Within PBEsol, NaMgF3 (sodium magnesium fluoride) (space group Pnma, #62) is found to have a V/N of 11.3 Å3/atom. In the lab, it shows a volume of 11.18 Å³/atom (293 K, diffraction).
Within PBE, SnSiC2 (space group Imm2) is found to have a V/N of 14.8 Å3/atom.
Ruddlesden-Popper barium orthostannate (space group I4/mmm, #139) was studied in r2SCAN, where its V/N equals 16.5 Å3/atom. In the lab, it shows a volume of 16.17 Å³/atom (diffraction).
Within MACE-MPA-0 (machine-learned potential), Ge3Si11C2 (space group Cm, #8) is found to have a V/N of 18.0 Å3/atom.
Within vdW-DF-C09, rocksalt potassium hydride is found to have a V/N of 22.0 Å3/atom. In experiments on it, the volume is 23.15 Å³/atom (diffraction).
MgSiO3 (magnesium metasilicate) (space group Ibam, #72) was studied in PBEsol, where its V/N equals 14.1 Å3/atom. In the lab, MgSiO3 (Pbca) shows a volume of 10.40 Å³/atom (diffraction).
Within LDA, In2GaAlSb4 (space group Cm, #8) is found to have a V/N of 31.0 Å3/atom.
La2Ag4MgIn (space group P4/mmm, #123) was studied in PET-MAD-S 1.6 (machine-learned potential), where its V/N equals 23.5 Å3/atom.